First-principles data

| crystal | space group | case | lab value | theory | remark | result |
|---|---|---|---|---|---|---|
| RhAgNiAl5 | #156 | - | - | MACE-MPA-0 (machine-learned potential) | - | stiffness matrix element C11 172.3 GPa; stiffness matrix element C12 104.1 GPa; stiffness matrix element C13 59.50 GPa; stiffness matrix element C33 185.7 GPa; stiffness matrix element C44 9.79 GPa |
| CsAlAsH | #156 | ε_biax = +0.8% in the (0001) plane | - | GW (G0W0 from PBE) | - | calculated energy band gap 2.64 eV |
| PbTi2SiO6 | Fm-3m | at 8 GPa | - | optB86b-vdW | - | calculated direct band gap 1.680 eV |
| ordered SiS0.5Se1.5 | #12 | C2/m ordering, 50% unlike pairs | - | HSE06+D3 | - | energy per atom referenced to the Cm atomic arrangement 0.162 meV/atom |
| CaIrSn2 | Cmcm | +3% shear strain between [010] and [001] | - | DFT-r2SCAN | - | average nearest-neighbor distance ⟨d_NN⟩ 2.805 Å; minimum first-shell coordination distance d_min of Ir 2.721 Å; first-shell Ir bond distance (max.) 3.229 Å |
| ordered In0.4Ga0.6P0.6Sb0.4 | #160 | - | - | PET-OMAD-S (machine-learned potential) | without LO-TO splitting | highest optical phonon frequency at Γ 348 cm^-1 |
| ordered YP0.8Sb0.2 | #166 | - | - | DFT-HSE06 | - | electronic DOS in a window of about ±0.2 eV centered on the Fermi energy 0.108 states/eV per atom |
| ZrCd3 | Pm-3m | - | - | LAK | - | enthalpy of formation -0.06 eV atom⁻¹ |
| SrTiV2O8 | #164 | +3.6% biaxial strain in (11-20), no Poisson relaxation | - | DFT-r2SCAN | - | electron effective mass m* 1.13 m_e |
| CoAu6Al | #123 | - | - | TASK | not the ground state | electronic DOS in a window of about ±0.4 eV centered on the Fermi energy 0.334 states/eV per atom; highest spin magnetic moment among all atomic sites 2.148 Bohr magnetons |
| Ag2Al | #65 | -1% uniaxial strain parallel to [010] | - | DFT-r2SCAN | - | atomic volume 16.4 Å3/atom |
| CdCoC4N4Se4 | #82 | - | - | DFT-PBEsol | - | enthalpy of formation 0.31 eV atom⁻¹ |
| Heusler TiPd2Al | - | - | - | DFT-PBEsol | - | electronic DOS in a window of about ±0.2 eV centered on the Fermi energy 0.840 states/eV per atom; average electron speed at the Fermi level 3.030 10⁵ m/s |
| BaRh3Zn2 | #191 | ε_biax = -3.6% in the (0001) plane | - | DFT-PBEsol | doubtful: the average over energy may be far from the value at the Fermi level itself, and can even change the other way | electronic DOS in a window of about ±0.2 eV centered on the Fermi energy 1.173 states/eV per atom |
| Nb3CrC2N2 | #156 | AFM, alternating (10-10) planes | - | v2-sregTM | - | magnetization M 0.00 μB per atom |
| cubic cadmium monosulfide | #216 | - | band gap 2.42 eV (sphalerite, 298 K) | GW (G0W0 from PBE) | - | calculated energy band gap 1.92 eV |
| benchrotrene | #11 | P = 1 GPa | - | r2SCAN+rVV10 | - | calculated energy band gap 3.28 eV |
| B3AlN2As2 | #6 | - | - | DFT-r2SCAN | - | theoretical density 4.480 g/cm³; average nearest-neighbor distance ⟨d_NN⟩ 1.734 Å; a-axis lattice constant 5.167 Å; unit-cell parameter b 3.136 Å; c lattice constant 5.428 Å; lattice parameter β (conventional cell) 90.45 ° |
| Lu4ScCd5 | #123 | - | - | DFT-r2SCAN | - | atomic volume 23.8 Å3/atom |
| Cu4ZnCdSn2S8 | C2 | - | - | DFT-HSE06 | - | calculated energy band gap 1.38 eV |
| CaPd4In2Sn | #166 | - | - | PET-OMat-S (machine-learned potential) | - | enthalpy of formation -0.58 eV atom⁻¹ |
| Sr3As2 | Fdd2 | - | - | HISS | doubtful: it includes the strain energy of another functional's geometry | energy relative to the P-3m1 phase 65.15 meV/atom |
| MnS6F2 | #12 | - | - | OFR2 | doubtful: it includes the strain energy of another functional's geometry | enthalpy of formation -0.66 eV atom⁻¹ |
| CsHgNO3Cl2 | #194 | ε_biax = +1% in the (10-10) plane | unstrained CsHgNO3Cl2 (P63/mmc): band gap 3.1 eV | DFT-PBEsol | - | calculated energy band gap 2.88 eV |